DFT results

crystal & symmetry & case & method & remark & compression modulus [GPa] & experiment \\
\hline
SrNbO$_3$ & #221 & same cell size and shape as SrFeO$_3$ & PET-OMat-S (machine-learned potential) & - & 314 & - \\
ordered In$_{0.75}$Al$_{0.25}$N & #166 & - & MACE-MPA-0 (machine-learned potential) & - & 190 & - \\
Mo$_2$Ag$_2$Cu & #107 & - & EAM (force field) & doubtful: it relaxed to a cell whose proportions differ from the given one's by over 8% & 122 & - \\
LiInAsCl & #160 & - & MACE-MPA-0 (machine-learned potential) & - & 27 & - \\
Co$_2$PBr & #160 & - & SevenNet-l3i5 (machine-learned potential) & - & 87 & - \\
TiTaCN & P4/mmm & - & PET-MAD-S 1.6 (machine-learned potential) & - & 262 & - \\
HfTiN & Pm & - & PET-OMat-S (machine-learned potential) & - & 192 & - \\
bcc Rb & - & - & rev-vdW-DF2 & - & 5 & bulk modulus = 2.5 GPa (bcc) \\
CSi15 & Amm2 & - & GFN1-xTB (tight binding) & - & 89 & - \\
AlSb & #216 & - & PBE+D3(BJ) & - & 55 & bulk modulus = 57.3 GPa (4-coordinated) \\
CoGaAl & #216 & - & SevenNet-l3i5 (machine-learned potential) & - & 106 & - \\
MoWN2 & P4/mmm & - & PET-OMat-S (machine-learned potential) & - & 368 & - \\
NaZnVO4 & Cmcm & - & PET-OMat-S (machine-learned potential) & - & 73 & - \\
Hg₃SSeTe & P3m1, trigonal & - & PET-MAD-S 1.6 (machine-learned potential) & - & 44 & - \\
ordered InTe$_{0.25}$Se$_{0.25}$S$_{0.5}$ & P3m1, No. 156 & - & PBE+D3(BJ) & - & 28 & - \\
Ga3NAs2 & P3m1 & - & GGA-PBE & - & 73 & - \\
Ni3SSe2 & P3m1 & - & SevenNet-l3i5 (machine-learned potential) & - & 70 & - \\
SnCdS$_2$ & #123 & - & LDA & - & 76 & - \\
Co$_2$PtMn & #47 & - & SevenNet-0 (machine-learned potential) & not the ground state; doubtful: it relaxed to a cell whose proportions differ from the given one's by over 8% & 224 & - \\
CaF2-type AuIn$_2$ & - & - & r²SCAN & - & 69 & - \\
orthorhombic TlI & - & - & rev-vdW-DF2 & - & 16 & bulk modulus = 17.1 GPa \\
B1 InN & - & - & r²SCAN & - & 186 & bulk modulus = 163 GPa (rock-salt, high-pressure phase, zero-pressure value, energy-dispersive XRD) \\
ordered Ge$_{0.5}$Si$_{0.5}$O$_2$ & #65 & - & GGA-PBEsol & - & 262 & - \\
HfCu & #221 & - & MACE-MPA-0 (machine-learned potential) & - & 121 & - \\
zinc-blende InP & F-43m & - & r²SCAN & - & 67 & bulk modulus = 72.7 GPa \\
Na$_2$MgF$_4$ & #139 & - & PET-MAD-S 1.6 (machine-learned potential) & - & 62 & - \\
α-cristobalite SiO2 & P41212 & - & LDA & - & 11 & bulk modulus = 16.4 GPa (α-cristobalite, 298 K, adiabatic, Voigt-Reuss-Hill average) \\
Cs$_2$Au$_2$Br$_5$I & #42 & - & PET-MAD-S 1.6 (machine-learned potential) & - & 17 & - \\
Ni & #225 & - & GGA-PBEsol & - & 229 & bulk modulus = 186 GPa \\
SnGe2SiO8 & P2/m & - & rigid-ion Morse (force field) & - & 271 & - \\
TiIr$_2$Al & #123 & same cell size and shape as TiCo$_2$Al & MACE-MPA-0 (machine-learned potential) & - & 418 & - \\
zinc-blende HgO & - & - & PW91 & - & 82 & HgO (Pnma): bulk modulus = 44 GPa \\